Simulation summary

Compound, Space group, Case, Functional, Computed least direct gap [eV], observed
chalcopyrite AgGaS2, I-42d, on the r2SCAN structure, DD-r2SCANH with spin-orbit coupling, 2.61, band gap 2.65 eV